* monoclinic Sb2AsS2 (C2/m, No. 12), (110) facet, film thickness 14.7 Å: GGA-PBEsol mean nearest-neighbour distance 2.492 Å, vertical distance between the film's topmost and bottommost nuclei 14.59 Å, minimum atomic pair distance r_min 2.412 Å
* HfZrSSe2Te, sheet: HSEsol EA 4.9 eV
* monoclinic MoSSe (Cm, No. 8), ultrathin sheet, 1L: HSE06@PBE calculated min. direct gap 2.228 eV
* WMoS2Se2 (P3m1), Sc substituting for W, 1 in 4: rev-vdW-DF2 calculated widest band gap in the vicinity of the Fermi level 0.278 eV, calculated gap between the highest occupied and lowest unoccupied levels 0.000 eV; vs lab value: WMoS2Se2 (alloy, P63/mmc): optical gap 1.74 eV (nanostructure, UV-Vis absorbance)
* KICl2 (P21/c): GGA-PBEsol lattice parameter a 8.354 Å, cell length b 10.91 Å, unit cell dimension c 12.04 Å
* ScTaGe2Te2 (P4mm), neutral Te interstitial, 24-atom cell, from the pure elements: LDA (remark: doubtful: it includes the strain energy of another functional's geometry) formation energy 6.0 eV
* trigonal CdZnSSe (P3m1, No. 156), (11-20) facet, film thickness 8.2 Å: PBEsol+D3(BJ) E_vac − E_VBM 6.0 eV
* BaAl4 (I4/mmm), Zn substituting for Al (5-fold site), 1 in 20: WC (remark: doubtful: it includes the strain energy of another functional's geometry) substitution energy -0.1 eV
* hexagonal Ru2B3 (P6_3/mmc, No. 194), (10-10) facet, film thickness 5.0 Å: GGA-PBEsol surface energy σ 2.9 J/m²
* orthorhombic Ga4AlSb5 (Imm2, No. 44): r²SCAN formation energy from the elements -0.2 eV per atom
* α-Si3N4 (P31c, No. 159), O substitutional on N (site 2 of 4), sublattice concentration 1/16: SCAN total spin magnetic moment of the cell 0.945 μB, maximum spin magnetic moment on a single atom 0.089 μB
* monoclinic Ni3Sn2Sb2 (C2/m, No. 12), (001) facet, film thickness 10.2 Å: PET-OMat-S (machine-learned potential) surface energy σ 0.7 J/m²